We ran RPBE on ordered Si0.5Ge0.5 (space group No. 156) and found that its C33 is 164.5 GPa and its C44 is 47.42 GPa.

When In8GeSiO16 (space group No. 2) (at 4 GPa) is calculated with TPSS, the calculated lowest direct bandgap is 1.385 eV.

We ran GFN1-xTB (tight binding) on ordered Si0.5Ge0.25Sn0.25 (space group No. 156) (-3% [11-20] uniaxial strain) and found that its elastic strain energy is 6.234 meV atom⁻¹ and its uniaxial stress σ (positive in tension) is -2.564 GPa.

When MgAgCu (space group No. 74) (+2% [010] uniaxial strain) is calculated with AM05, the D(E) averaged from about 0.2 eV below to about 0.2 eV above E_F is 0.378 states/eV per atom.

We ran r²SCAN on TiN (space group Fm-3m) (on the lattice of ZrN) and found that its D(E) averaged from about 0.2 eV below to about 0.2 eV above E_F is 0.591 states/eV per atom and its average Fermi velocity is 5.450 10⁵ m/s.

We ran PET-OMAD-S (machine-learned potential) on PdB3P3 (space group No. 38) (remark: without LO-TO splitting) and found that its ω_max(Γ) is 1077 cm^-1.

Measurements on unstrained SiC (4H, P63mc) find a band gap of 3.2 eV (scanning tunnelling spectroscopy). We ran RPBE+D3 on 19H-SiC (space group P3m1) (+2.4% biaxial strain in the (0001) plane) and found that its calculated energy gap is 1.85 eV.

When Pb3ZrTi2O9 (space group No. 99) (+2.4% [001] uniaxial strain) is calculated with PBE0, the calculated lowest direct bandgap is 4.582 eV.